## potassium uranium fluoride KUF₆ in R3̄, no. 148
DFT-r2SCAN results
V/N: 16.0 Å3/atom

## Sc9Pd11 in I4/m, at 4 GPa
DFT-r2SCAN results
V/N: 17.0 Å3/atom

## zirconium molybdenum tungsten oxide ZrMoWO₈ in Cm, no. 8, +1.5% [010] uniaxial strain
SevenNet-0 (machine-learned potential) results
V/N: 18.1 Å3/atom

## barium lanthanum nitride BaLa₂N₂ in I4/mmm, no. 139
PET-MAD-S 1.6 (machine-learned potential) results
V/N: 25.5 Å3/atom

## barium copper telluride BaCuTe₂ in P4/nmm, no. 129, (001) biaxial strain, ε = +0.5%
DFT-PBEsol results
V/N: 29.6 Å3/atom

## Sc₄RhAu₂Ga intermetallic in R3̄m, no. 166, at a pressure of 4.5 GPa
DFT-r2SCAN results
V/N: 18.0 Å3/atom

## Mg₂CdAs₂O₈ in P1̄, no. 2
PET-OMat-S (machine-learned potential) results
V/N: 13.5 Å3/atom

## Al₂GeSe in I4̄2d, no. 122, (001) biaxial strain, ε = -2.4%
DFT-PBEsol results
V/N: 23.2 Å3/atom

## ScInGaAlS₆ in R3, no. 146
SevenNet-0+D3(BJ) (machine-learned potential) results
V/N: 19.3 Å3/atom

## ZrMo2O8 in C2/m, -0.8% uniaxial strain along [001]
PET-MAD-S 1.6+D3(BJ) (machine-learned potential) results
V/N: 14.5 Å3/atom
experimental value: unstrained ZrMo2O8 (C2/c): volume 13.00 Å³/atom (diffraction)

## Sr₅N₂Se₂ in C2/m, no. 12, at a pressure of 4 GPa
DFT-HSE06 results
V/N: 24.5 Å3/atom

## lanthanum nickel germanide LaNi₂Ge in Cmcm, no. 63
DFT-r2SCAN results
V/N: 17.9 Å3/atom